| Crystal | Space group | Case | Functional | Remark | Result | measured |
|---|---|---|---|---|---|---|
| KAsH2 | Cm | - | DFT (r2SCAN) | - | average volume per atom 21.6 A^3/atom | - |
| Br4Cl4ThTi | C2 | - | hybrid DFT (HSE06) | - | computed minimum direct band gap 3.16 eV | - |
| matlockite-type BrCaH | - | - | DD-r2SCANH with spin-orbit coupling | - | computed VBM–CBM gap 6.36 eV | - |
| BaLa2S5Zn | I4/mcm | - | DFT (r2SCAN) | - | formation energy -2.18 eV/atom | - |
| NaCaCu2P2 | P-3m1 | - | isotropic Eliashberg theory in r2SCAN | - | Tc obtained from the isotropic Eliashberg equations with the r²SCAN functional 0.0 K | - |
| P2ScTa | I41/amd | - | a learned potential, on a structure that the potential relaxed and DFT didn't | - | equilibrium volume V0 from ML force field relaxation only (no DFT relaxation) 16.76 A^3/atom; E_f (MLIP energy and geometry, not DFT-relaxed) -1.106 eV/atom; ΔE_MLIP vs. competing phases (MLIP-relaxed, not DFT-relaxed) 231 meV/atom | - |
| RbSe4Th | Cmmm | - | r2SCAN+rVV10 | - | formation energy -1.38 eV/atom | - |
| Mg3Sc | Fm-3m | - | anisotropic Eliashberg theory in PBEsol | - | Tc (aniso. Eliashberg) 0.0 K | - |
| Nb6V7 | R-3m | - | DFT (PBE) | - | D_calc 7.36 g/cm^3; E_compound − E_competing phases 28 meV/atom; cohesive energy (E_coh) 6.14 eV/atom; N(EF) 1.27 per eV per atom | - |
| BiBrHgO2 | P21/m | - | r2SCAN+D4 | - | D_calc 8.33 g/cm^3; E_compound − E_competing phases 16 meV/atom | - |
| LiInI | C2/m | - | r2SCAN+rVV10, for the best-conducting or the mean polarisation | - | lowest plasmon energy for the electric field along the most conductive direction or averaged over directions 3.59 eV | - |
| BRu3 | P-6m2 | - | time-dependent LDA | - | energy of the dominant peak in the electron energy-loss spectrum from time-dependent DFT 29.8 eV | - |
| Au2O12S3 | P-1 | - | r2SCAN+rVV10 | - | formation energy -0.92 eV/atom | - |
| C15 LaPt2 | Fd-3m | - | DFT (r2SCAN) | - | formation energy -1.16 eV/atom | - |
| Na5P3Si | C2/m | - | DFT (r2SCAN) | - | formation energy -0.52 eV/atom | - |
| O5SZr | Cmcm | element: O | DFT (r2SCAN) | - | mean screening shift of the O 1s core level 2.71 eV | - |
| TeZn | - | - | at 0 K, r2SCAN | - | max. clamped EO coefficient rij 4.48 pm/V; largest product of refractive index cubed and clamped Pockels coefficient 98.6 pm/V; maximum clamped electro-optic figure of merit n³r/ε (ε along the field) 9.36 pm/V | - |
| Cs2GaNaP2 | Ibam | - | r2SCAN+rVV10 | - | min ω_opt(Γ) 51 1/cm; frequency of the highest optical mode at the Γ point (LO–TO splitting included) 313 1/cm | - |
| AsO4Sb | P21/m | - | DFT (r2SCAN) | - | computed VBM–CBM gap 3.90 eV | - |
| NaOH·H2O | Cc | - | DFT (r2SCAN) | - | B0 24 GPa | - |
| Bi2DyIO4 | P4/mmm | - | DFT (r2SCAN) | - | formation energy -2.10 eV/atom | - |
| HgSiTe4Zn | I-4 | - | r2SCAN+rVV10 | - | D_calc 6.23 g/cm^3; E_compound − E_competing phases 3 meV/atom; cohesive energy (E_coh) 2.71 eV/atom | - |
| SrTl3 | Pm-3m | wavelength: 532, thickness: 10 | PBEsol, from the optical spectrum | - | free-carrier plasma frequency ωp 7.21 eV | - |
| BiF6OTa | Pnma | gap: HSE06 | the Bethe-Salpeter equation (on r2SCAN's bands) | - | BSE binding energy of the lowest singlet exciton 1.944 eV; E(first bright exciton) − E(S1) 0.000 meV; energy of the first non-dark singlet exciton relative to the lowest singlet 0.000 meV; total oscillator strength of the lowest bright exciton 2.14 per nm³; polarization-maximized oscillator strength of the lowest bright excitonic transition 6.4 per nm³; E(S1) − E(T1) 188.4 meV | - |
| Cr3Si-type Nb3Sb | - | non-spin-polarized | DFT (r2SCAN) | - | average volume per atom 18.4 A^3/atom | Nb3Sb (Pm-3n): volume 18.19 Å³/atom (diffraction) |
| AcSe2Tl | P63/mmc | - | DFT (r2SCAN) | - | computed VBM–CBM gap 2.33 eV | - |
| AlSi2Y2 | Immm | - | DFT (r2SCAN) | - | formation energy -0.78 eV/atom | - |
| IrLi2Pd | P-6m2 | - | DFT (r2SCAN) | - | formation energy -0.32 eV/atom | - |
| Ag2O4W | P1 | - | DFT (r2SCAN) | - | D_calc 7.37 g/cm^3; E_compound − E_competing phases 29 meV/atom; cohesive energy (E_coh) 4.96 eV/atom | Ag2O4W (high-temperature, Pnn2): density 7.88 g/cm³ |
| Mo2NaS4 | Pnnm | - | DFT (r2SCAN) | the magnetic order is undecided | magnetization M 0.00 μB per atom | - |
| AlCoSiTc | F-43m | - | PBEsol with the coupling to phonons | - | Sommerfeld constant γ 5.20 mJ/(mol K²) | - |
| Al4B3Li | P-3m1 | - | DFT (r2SCAN) | - | D_calc 2.51 g/cm^3; cohesive energy (E_coh) 4.35 eV/atom; N(EF) 0.266 per eV per atom | - |